According to GW (G₀W₀@PBEsol), RbLaS2 (R-3m) has a calculated E_gap of 3.71 eV. Experiment gives RbLaS2 (R-3m) a band gap of 3.84 eV (doped, band edge in photoluminescence excitation). According to revPBE+D3(BJ), zinc-blende AlP (No. 216) has a calculated E_gap of 1.58 eV. Measurements on it find a band gap of 2.45 eV (300 K). According to HSE06, cubic Al₄PN₃ (No. 215) has a calculated E_gap of 0.53 eV. At the HSE06@PBE level, Li4MgZn3As4 (P-43m) shows a calculated E_gap of 1.66 eV. According to PBEsol, orthorhombic Ni₂GeSi (No. 25) has a calculated E_gap of 0.00 eV. According to HSE06@PBE, cubic BN (No. 216) has a calculated E_gap of 5.86 eV. Experimentally, it has a band gap of 6.4 eV (cubic). According to BLYP, tetragonal Ta₃HfC₄ (No. 123) (on the lattice of HfZr3C4) has a calculated E_gap of 0.00 eV. According to PBE+D3(BJ), MgO (Fm-3m) (-0.5% biaxial strain in the (001) plane) has a calculated E_gap of 4.86 eV. Experimentally, unstrained MgO (rocksalt, Fm-3m) has a band gap of 7.67 eV (direct). At the GW (G₀W₀@PBE) level, Cu2O (Pn-3m) shows a calculated E_gap of 1.32 eV. Experimentally, Cu2O (Pn-3m) has a band gap of 2.0 eV (bulk). At the PBEsol level, trigonal Mg₂BaSb₂ (No. 164) shows a calculated E_gap of 0.81 eV. At the PBE+D3(BJ) level, tetragonal AlNaSi (No. 129) (+2% biaxial strain in the (001) plane) shows a calculated E_gap of 0.00 eV. Experiment gives unstrained AlNaSi (P4/nmm) a band gap of 0 eV (a metal, no gap). At the PBE0 level, trigonal GaInN₂ (No. 156) (on the lattice of InAlN2) shows a calculated E_gap of 2.26 eV. In the lab, In0.5Ga0.5N (alloy, wurtzite, P63mc) shows a band gap of 1.75 eV (film, 295 K, optical absorption).